Computed values

Within HSE06, Cd3SnO (No. 221) (lattice parameters set to Ca3SnO values) is found to have a calculated E_gap of 0.00 eV.
Cs2ReF6 (P-3m1) (+1.5% biaxial strain in the (0001) plane) was studied in OFR2, where its calculated E_gap equals 1.94 eV.
Within TM, FeSc2Si2 (No. 71) is found to have a calculated E_gap of 0.00 eV.
Ca3Ag2In (No. 123) was studied in revTPSS, where its calculated E_gap equals 0.00 eV.
La6Bi3PS2 (C2/m) was studied in HSE12, where its calculated E_gap equals 0.00 eV.
GeSi7 (No. 115) was studied in WC, where its calculated E_gap equals 0.42 eV.
SrCoNiP2 (No. 22) (F222 configuration) was studied in SCAN+rVV10, where its calculated E_gap equals 0.00 eV.
As measured, unstrained SiC (4H, P63mc) has a band gap of 3.26 eV (300 K). Within MS1, 27H-SiC (uniaxially strained by +1% along [11-20]) is found to have a calculated E_gap of 2.28 eV.
Li3MgRu4Zn4 (Cm) was studied in r2SCAN, where its calculated E_gap equals 0.00 eV.
Within LAK, Sr2Pd4As3Sb (P-4m2) is found to have a calculated E_gap of 0.00 eV.
Ge2Bi2S2Te3 (R3m) (-1.6% biaxial strain in the (0001) plane) was studied in rev-vdW-DF2, where its calculated E_gap equals 0.37 eV.
Within WC, Rh3Pd (No. 44) is found to have a calculated E_gap of 0.00 eV.
HfZr2TiTe8 (No. 10) (under 2 GPa) was studied in rev-vdW-DF2, where its calculated E_gap equals 0.00 eV.
BaNi2Ga (No. 194) was studied in HSE06, where its calculated E_gap equals 0.00 eV.
LaRhNiSnSb (No. 129) ((100) plane strained biaxially by -1%) was studied in PBEsol+DMFT, where its calculated E_gap equals 0.00 eV.
When unstrained Ba3V2O8 (rhombohedral, R-3m) is measured, the optical gap is 4.0 eV (fundamental absorption boundary, optical absorption). Ba3V2O8 (R-3m) (+1% uniaxial strain along [1-100], other dimensions held) was studied in r2SCAN, where its calculated E_gap equals 4.13 eV.
Within EV93, CsGaBr6 (No. 1) is found to have a calculated E_gap of 2.45 eV.
Sc10MnRu (No. 2) was studied in HSE06, where its calculated E_gap equals 0.00 eV.
IrCo2Cu2Al (No. 44) (under 3 GPa) was studied in HSE06, where its calculated E_gap equals 0.00 eV.
Within mBJ, CsKAu2Cl8 (No. 5) (under +4.5% shear between [010] and [001]) is found to have a calculated E_gap of 2.71 eV.
Experimentally, unstrained SnO (P4/nmm) has a band gap of 0.7 eV (indirect, approximate). SnO (No. 31) (under +3.6% shear between [001] and [010]) was studied in TASK, where its calculated E_gap equals 2.39 eV.
Measurements on TeO2 (Pbca) find an optical gap of 3.7 eV (optical absorption). beta-TeO2 (Pbca) was studied in DD-r²SCANH, where its calculated E_gap equals 4.10 eV.
RbMgCuTe2 (No. 119) (uniaxially strained by +1% along [110]) was studied in DD-RSH-CAM, where its calculated E_gap equals 3.11 eV.
C2I4O2Pt2 (C2/c) (-2.25% biaxial strain in the (001) plane, other dimensions held) was studied in HSE06+D3(BJ), where its calculated E_gap equals 2.52 eV.